{"formula": "magnesium hafnate", "sg": "No. 161", "xc": "DFT-r2SCAN", "net magnetic moment [μB per atom]": 0.00}
{"formula": "Heusler Pd2TiAl", "sg": "No. 225", "xc": "DFT-r2SCAN", "net magnetic moment [μB per atom]": 0.00}
{"formula": "Rb3Ca2NbO6", "sg": "No. 12", "xc": "an estimate of Ce³⁺'s light (r²SCAN+U ΔSCF and a learned potential's force constants, scaled to measurement)", "estimated energy of Ce³⁺'s 5d-4f emission [eV]": 1.70}
{"formula": "PaTe3", "sg": "P21/m", "xc": "vdW-DF-cx", "density [g/cm³]": 8.25, "energy above competing phases [meV/atom]": -41, "states at Fermi level [per eV per atom]": 0.81}
{"formula": "Na2BaBi3TcO13", "sg": "No. 147", "xc": "a fit to the RPA's screening (on r²SCAN's bands)", "inverse range of the screening [Å⁻¹]": 1.28}
{"formula": "BaMn6Fe2Ga2As2", "sg": "No. 139", "xc": "DFT-r2SCAN", "largest atomic moment [μB]": 3.57, "magnetisation [T]": 0.00, "size of the spin polarisation at Fermi level [%]": 0.00, "lead of parallel spins over the best other order [meV per magnetic atom]": -24}
{"formula": "NiPd2", "sg": "C2221", "xc": "DFT-r2SCAN", "formation energy [eV per atom]": 0.03}
{"formula": "MgCdPN3(0 1 0) surface", "sg": "No. 33", "xc": "DFT-r2SCAN", "surface energy [J/m²]": 1.32}
{"formula": "NiAu11Tl5GeAs4P8", "sg": "Pm", "case": "(001) surface, slab: large", "xc": "DFT-r2SCAN", "adsorption energy of H by r2SCAN [eV]": -0.07, "adsorption energy of CO by r2SCAN [eV]": -0.99, "adsorption energy of H less that of CO by r2SCAN [eV]": 0.92}
{"formula": "ZnBe3Te4", "sg": "No. 215", "xc": "DFT-r2SCAN", "volume [Å³ per atom]": 24.1}
{"formula": "SnGeSi2H4", "sg": "Pm", "xc": "DFT-r2SCAN", "net magnetic moment [μB per atom]": 0.00}
{"formula": "ordered K0.5Li0.5ScTe2", "sg": "No. 63", "xc": "r²SCAN+rVV10", "shear modulus [GPa]": 21, "Young's modulus [GPa]": 53}